First-principles data

Calculations on cadmium sulfide (CdS2) (P6_3/mmc, #194) with r2SCAN+D4 yield a volume of 24.7 Å³/atom.
With r2SCAN+rVV10, we obtain for Sr3PbSeS3 (P4/mmm, #123) a volume of 27.7 Å³/atom.
Calculations on AlCrP2O2N4 (Pmc2_1, #26) with r2SCAN yield a volume of 9.1 Å³/atom.
With r2SCAN, we obtain for Hf2Ta2C2AsP (P3m1, #156) a volume of 14.5 Å³/atom.
Calculations on intermetallic Hf2Nb3Cu2 (P4/nmm, #129) with r2SCAN yield a volume of 17.3 Å³/atom.
Calculations on Sr7Pb2Be6Ti8O31 (C2, #5) with r2SCAN yield a volume of 11.2 Å³/atom.
With r2SCAN+rVV10, we obtain for mercury molybdenum selenide (HgMo3Se6) (P-6m2, #187) a volume of 21.4 Å³/atom.
Calculations on gallium chromium fluoride (GaCrF6) (P312, #149) with r2SCAN+U yield a volume of 10.9 Å³/atom.
With r2SCAN, we obtain for Ba2Hf2Ge3O12 (P2_12_12_1, #19) a volume of 14.7 Å³/atom.
Calculations on Na2AuSb (Cmcm) with r2SCAN+rVV10 yield a volume of 25.1 Å³/atom. Experiment gives it a volume of 25.62 Å³/atom (diffraction).
With r2SCAN+rVV10, we obtain for PbSi2O6 (P4_2/mnm, #136) a volume of 9.6 Å³/atom.
With r2SCAN, we obtain for intermetallic Sc2TcBe (Fm-3m, #225) a volume of 16.5 Å³/atom.
Calculations on YTh3Si8 (P-4m2) with PBEsol yield a volume of 19.7 Å³/atom.
Calculations on intermetallic Ba4In10Sn13 (I-43m, #217) with r2SCAN yield a volume of 33.1 Å³/atom.
With r2SCAN, we obtain for lanthanum titanium oxide (La2Ti4O11) (R-3c, #167) a volume of 11.3 Å³/atom.
Calculations on Fe4O3F5 (Cmcm, #63) with r2SCAN+U yield a volume of 11.3 Å³/atom.
With r2SCAN, we obtain for lanthanum palladium thorium oxide (La2PdThO6) (P4/mmm, #123) a volume of 14.8 Å³/atom.
Calculations on Cs2Te3 (Pnma) with HSE06 yield a volume of 47.3 Å³/atom.
With r2SCAN+rVV10, we obtain for NaLi2Al3(N3)3N3 (Pmn21) a volume of 10.9 Å³/atom.
With r2SCAN, we obtain for gallium(II) sulfide (Pnnm, #58) a volume of 22.8 Å³/atom. In the lab, GaS (P63/mmc) shows a volume of 21.57 Å³/atom (diffraction).
With r2SCAN, we obtain for ordered HfTe0.75Se0.75S0.5 (P3m1, #156) a volume of 28.5 Å³/atom.
With rev-vdW-DF2, we obtain for CaWON2 (P3_2, #145) a volume of 12.1 Å³/atom.
With r2SCAN, we obtain for NaCa2C6S2 (R3m, #160) a volume of 16.4 Å³/atom.
Calculations on NaBa2SrTi2Ta2O12 (R-3m, #166) with r2SCAN yield a volume of 12.8 Å³/atom.